Computed values

We ran r²SCAN on Ga2 In1 Sr1 Zn1 (Imm2) and found that its computed electronic band gap is 0.00 eV.
When Co1 Cu1 Ti1 (Cmcm) is calculated with AM05, the computed electronic band gap is 0.00 eV.
When WPt3S8 (P-3m1) is calculated with HSE, the computed electronic band gap is 0.00 eV.
When Hf1 Pb1 Pt1 (F-43m) (at the lattice parameters of HfNiPb) is calculated with r2SCAN0, the computed electronic band gap is 1.97 eV.
When N1 P1 Sc2 (P4/mmm) (pressure: 1.5 GPa) is calculated with MS-PBEl, the computed electronic band gap is 0.00 eV.
We ran M06-SX on Ga1 Ni1 Sn1 (F-43m) and found that its computed electronic band gap is 0.00 eV.
When B2 La1 Rh1 Ru2 (Cmmm) (at the lattice parameters of YRu2RhB2) is calculated with GGA-PBEsol, the computed electronic band gap is 0.00 eV.
When Au1 Ga1 Se2 (I-42d) is calculated with optB88-vdW, the computed electronic band gap is 0.00 eV.
We ran GAM on MAX-phase Ta2GaC and found that its computed electronic band gap is 0.00 eV.
When Cu2InGaSe2S2 (alloy, I-42d) is measured, the band gap is 1.56 eV (nanostructure, 295 K, optical absorption). When Cu2InGaSe2S2 (Fmm2) is calculated with B3LYP, the computed electronic band gap is 1.38 eV.
When Se2 Tl1 Y1 (R-3m) is calculated with HISS, the computed electronic band gap is 1.93 eV.
We ran rev-vdW-DF2 on Ga1 Sc3 Se4 Te2 (C2) (remark: doubtful: the gap is so narrow that the bands may be crossed or inverted) and found that its computed electronic band gap is 0.06 eV.
We ran HSE12+SOC on B1 La1 Rh2 Ru1 (P4/mmm) (at the lattice parameters of ScRuRh2B) and found that its computed electronic band gap is 0.00 eV.
When Se1 Te2 Ti3 (R32) is calculated with r²SCAN, the computed electronic band gap is 0.00 eV.
We ran AM05 on Cs1 Li1 Mg1 S2 (I-4m2) and found that its computed electronic band gap is 3.34 eV.
When Hf4 Zr1 (I4/m) (at the lattice parameters of Sc4Zr) is calculated with rev-vdW-DF2, the computed electronic band gap is 0.00 eV.
When Rb2LiIrI6 (P-3m1) (at 4 GPa) is calculated with optB88-vdW, the computed electronic band gap is 1.00 eV.
When Ge1 K1 Mg3 P4 Rb1 (P2) ([001] axis strained uniaxially by +2.4%) is calculated with GGA-PBEsol, the computed electronic band gap is 0.86 eV.
We ran GGA-PBEsol on F1 Te1 Y1 (P63mc) and found that its computed electronic band gap is 1.20 eV.
We ran HSE on Na1 O9 Rb2 Ta3 (P-3m1) (at the lattice parameters of K2NaTa3O9) and found that its computed electronic band gap is 3.61 eV.
In the lab, Si0.5Ge0.5 (alloy, amorphous) shows an optical gap of 1.43 eV (film, hydrogenated a-Si,Ge:H, about 50 at.% Ge, magnetron sputtered, Tauc plot). When Ge1 Si1 (Fmmm) (-1% (001) biaxial strain) is calculated with HSE, the computed electronic band gap is 0.40 eV.
When Si4GeC3 (P-43m) (-1.6% biaxial strain in the (001) plane) is calculated with r²SCAN, the computed electronic band gap is 0.00 eV.
We ran HISS on BeHg5Se4Te2 (P3m1) and found that its computed electronic band gap is 0.19 eV.
When Cd2 O1 Rb2 Se2 (C2/m) is calculated with DD-RSH-CAM, the computed electronic band gap is 3.26 eV.